Simulation summary

PBEsol gives TaNiB (space group Cmcm) a V/N of 10.9 Å³ per atom.

PBE0 gives monoclinic Cu2SiS3 (space group Cc) (+2.4% uniaxial strain along [001]) a V/N of 18.0 Å³ per atom.

PBEsol gives V$_{2}$ZnO$_{6}$ (space group Amm2) (biaxially strained by +1% in the (001) plane) a V/N of 15.0 Å³ per atom. Experiment gives unstrained V2ZnO6 (C2) a volume of 11.07 Å³/atom (diffraction).

r²SCAN predicts that Cu$_{2}$Sn$_{2}$Ca$_{3}$As$_{4}$ (space group P$\bar{3}$m1) has a V/N of 23.7 Å³ per atom.

PBEsol predicts that GaCuRhTi (space group F$\bar{4}$3m) (biaxially strained by -2.4% in the (111) plane) has a V/N of 13.3 Å³ per atom.

HSE03 gives ScP$_{2}$ (space group P6/mmm) a V/N of 16.6 Å³ per atom.

BEEF-vdW predicts that InAl3Sb4 (space group Amm2) has a V/N of 32.1 Å³ per atom.

HISS+SOC predicts that AlIn$_{3}$N$_{3}$P (space group P3m1) has a V/N of 15.9 Å³ per atom.

PBEsol gives PdPtMgSi (space group Pmmm) a V/N of 14.3 Å³ per atom.

PBEsol gives Ga$_{2}$CaS$_{3}$Se (space group P1) a V/N of 23.1 Å³ per atom.

vdW-DF-cx predicts that WNb (space group Cmmm) (under 10 GPa) has a V/N of 15.9 Å³ per atom.

r²SCAN gives chalcopyrite SnZnAs$_{2}$ (under 2 GPa) a V/N of 24.5 Å³ per atom. In the lab, SnZnAs2 (I-42d) at ambient pressure shows a volume of 25.04 Å³/atom (diffraction).

PBEsol predicts that ScTiZn4Al2 (space group P4/mmm) has a V/N of 15.2 Å³ per atom.

MACE-MPA-0 (machine-learned potential) gives MnP-type NiSi (space group Pnma) (+1.5% axial strain in the [010] direction) a V/N of 12.1 Å³ per atom. As measured, unstrained NiSi (Pnma) has a volume of 12.09 Å³/atom (diffraction).

PET-OMat-S (machine-learned potential) gives AuAgLaSi$_{2}$ (space group F222) a V/N of 19.8 Å³ per atom.

HSE06 predicts that AlGaCdSSe$_{3}$ (space group P1) (biaxially strained by +1% in the (001) plane) has a V/N of 25.7 Å³ per atom.

PBEsol gives cubic antiperovskite Mg$_{3}$NSb (under 5 GPa) a V/N of 15.5 Å³ per atom.

PBEsol gives GaBP$_{2}$ (space group P3m1) (biaxially strained by -1.5% in the (0001) plane) a V/N of 15.2 Å³ per atom.

mBEEF gives Zr$_{2}$S (space group P$\bar{3}$m1) a V/N of 20.1 Å³ per atom.

r²SCAN gives Zn$_{2}$GeO$_{4}$ (space group Imma) a V/N of 10.5 Å³ per atom. As measured, Zn2GeO4 (R-3) has a volume of 13.41 Å³/atom (diffraction).

mBEEF gives greenockite (CdS) a V/N of 25.8 Å³ per atom. In experiments on it, the volume is 25.12 Å³/atom (diffraction).

HISS gives Sr$_{3}$Ca$_{3}$As$_{4}$P$_{2}$ (space group P$\bar{6}$2m) a V/N of 27.7 Å³ per atom.

r2SCAN+D3(BJ)-ATM predicts that ZrAuCl6 (space group P-1) (-3% biaxial strain in the (010) plane) has a V/N of 24.5 Å³ per atom.

LDA gives BiKSTe (space group R3m) a V/N of 30.1 Å³ per atom.

SG4 gives ScZr2HgN (space group P4/mmm) a V/N of 17.4 Å³ per atom.

HSE06+D3(BJ) predicts that Nb$_{2}$SSe$_{3}$ (space group P3m1) has a V/N of 19.3 Å³ per atom.

r2SCAN+D3(BJ) gives C$_{5}$N$_{4}$ (space group R3c) a V/N of 14.1 Å³ per atom.

PBE0 predicts that Cu$_{2}$LiCsBr$_{4}$ (space group I222) has a V/N of 33.9 Å³ per atom.

PBEsol predicts that Mn (space group R$\bar{3}$m) (biaxially strained by -1% in the (0001) plane) has a V/N of 10.2 Å³ per atom. In experiments on unstrained Mn (I-43m), the volume is 12.21 Å³/atom (298 K, diffraction).

MS1 gives CuKH$_{2}$ (space group I$\bar{4}$2d) a V/N of 13.7 Å³ per atom.

PET-OMAD-S (machine-learned potential) predicts that hcp Ag (space group P6$_{3}$/mmc) has a V/N of 16.6 Å³ per atom. In the lab, Ag (P63/mmc) shows a volume of 17.81 Å³/atom (diffraction).

LAK gives Mo$_{3}$NbZr$_{2}$ (space group R$\bar{3}$m) a V/N of 19.6 Å³ per atom.